Ru3Te2 in R32 | WC (remark: doubtful: it includes the strain energy of another functional's geometry) | formation energy from the elements 0.35 eV atom⁻¹
Sb3ScSe4Te2 in Cm | rev-vdW-DF2 | cell parameter a 19.63 Å | b 4.063 Å | unit cell dimension c 7.215 Å | ρ_calc 5.700 g/cm3 | average nearest-neighbor distance 2.787 Å | β angle of the conventional unit cell 96.44 deg
GeRb2Se4Zn in P42/mcm | PBEsol+D3(BJ) (remark: doubtful: it includes the strain energy of another functional's geometry) | formation energy from the elements -0.68 eV atom⁻¹
Ga4Al3InAs6P2 in Cm | PET-OMAD-S (machine-learned potential) | Debye temperature from elastic wave velocities 329.8 K
LaRu4Sb12 in Im-3 | PBEsol | cell parameter a 9.267 Å | ρ_calc 8.365 g/cm3 | average nearest-neighbor distance 2.656 Å; vs lab value: a = 9.27 Å (X-ray diffraction)
CsTaBr6 in R-3 | r²SCAN | mean atomic volume 38.8 Å3/atom
ordered Zr0.5Ti0.5GeSe in P4mm | r²SCAN | bulk modulus B0 110 GPa
NbCu2Al in P4/mmm | PBEsol | mean atomic volume 13.7 Å3/atom
Ge2HfO8Si in P-1, ordered P-1 structure with 50% unlike-atom pairs | MACE-MPA-0 (machine-learned potential) | formation energy from the elements -2.44 eV atom⁻¹
SrNb2O6 in P-31m | mBJ (remark: doubtful) | harmonic mean of the directional hole effective masses 1.596 m0
Al6CoPt2Ru in P3m1 | HSE06 | calculated bandgap 0.00 eV
CoGeIrMn in F-43m | PBEsol+SOC | magnetization M 1.24 μB per atom
HfIn2Nb3 in P1, -3% biaxial (001) strain at constant perpendicular cell length | HSE06 | electronic density of states near the Fermi level (within about 0.4 eV) 0.513 states/eV per atom | energy difference ΔE with respect to the unstrained lattice 36.78 meV per atom | avg. in-plane stress (+ = tension) -10.77 GPa
LaSeTeTl in P-6m2, fixed YTlSeTe cell | HSE06 | bulk modulus B0 48 GPa
CoHfOsZr in F-43m | PBEsol | bulk modulus B0 193 GPa
ordered Ga0.25Al0.75P0.75Sb0.25 in R3m | GFN1-xTB (tight binding) | bulk modulus B0 71 GPa